Sr<sub>6</sub>SiO<sub>8</sub> (Fm-3m) / hybrid DFT (HSE06) / calculated band gap: 2.92 eV
SrAl<sub>2</sub>TeSe<sub>3</sub> (Aem2) / hybrid DFT (HSE06) / calculated band gap: 3.12 eV
Rb2LiScF6 (Fm-3m) / DFT-LDA / calculated band gap: 7.07 eV
Cr7Al2 (P-3m1) / PBEsol+DMFT / calculated band gap: 0.00 eV
AgAuAl<sub>2</sub>Se<sub>4</sub> (I-4), in the AgAuGa<sub>2</sub>Se<sub>4</sub> lattice / DFT (PBEsol) / calculated band gap: 0.50 eV
YSeF (yttrium fluoroselenide) (P6<sub>3</sub>mc), in the BiSeF lattice / DD-r²SCANH / calculated band gap: 4.26 eV
LaCu<sub>4</sub>In (F-43m), +1% isotropic strain within the (001) plane / DFT-LDA / calculated band gap: 0.00 eV
ZrTaSi (I4/mmm), under +4.5% shear between [001] and [100] / hybrid DFT (HSE06) / calculated band gap: 0.00 eV
NbIO<sub>4</sub>F<sub>2</sub> (P1) / RS-DDH / calculated band gap: 5.12 eV
Ba2YZrO6 (C2/m), +2.4% biaxial strain in the (001) plane, other dimensions held / hybrid DFT (HSE06) / calculated band gap: 0.00 eV
BaMg<sub>6</sub>Al<sub>2</sub> (P4/mmm) / OFR2 / calculated band gap: 0.00 eV
GaB<sub>2</sub>P<sub>2</sub>Sb (P3m1) / hybrid DFT (HSE06) / calculated band gap: 0.90 eV
BiNbO4 (I41/a) / DD-r²SCANH / calculated band gap: 4.57 eV; vs observed: BiNbO4 (phase not stated): band gap 3.5 eV
ordered K<sub>0.5</sub>Li<sub>0.5</sub>BeAs (P-3m1) / MN12-SX / calculated band gap: 2.00 eV
zinc blende quicklime / mBEEF / calculated band gap: 3.90 eV; vs observed: CaO (NaCl type, Fm-3m): band gap 7.0 eV (approximate value)
Cs<sub>2</sub>Li<sub>2</sub>HfSe<sub>4</sub> (C222) / GW (G0W0@PBE) / calculated band gap: 4.15 eV
YHfSb (I4/mmm) / HSE12s / calculated band gap: 0.00 eV
MgCd2SeSTe (Cm) / hybrid DFT (HSE06) / calculated band gap: 1.94 eV
Sc4SiGeS2 (I-4m2), on the lattice of Y4SiGeS2 / DFT-LDA / calculated band gap: 0.00 eV
LiYAuAl (F-43m) / MS2 / calculated band gap: 0.22 eV
HfNi<sub>3</sub>Zn<sub>4</sub> (I4/mmm), in the HfTi<sub>3</sub>Zn<sub>4</sub> lattice / SCAN / calculated band gap: 0.00 eV
orthorhombic tungsten phosphide, -2% uniaxial strain parallel to [100] / DFT (PBEsol) / calculated band gap: 0.00 eV; vs observed: unstrained WP (Pnma): band gap 0 eV (a metal, no gap)
ordered In<sub>0.25</sub>Ga<sub>0.25</sub>Al<sub>0.5</sub>Sb<sub>0.25</sub>As<sub>0.75</sub> (Cm) / hybrid DFT (HSE06) / calculated band gap: 0.84 eV
HfZrMo2N4 (P2/m) / DFT (r2SCAN) / calculated band gap: 0.00 eV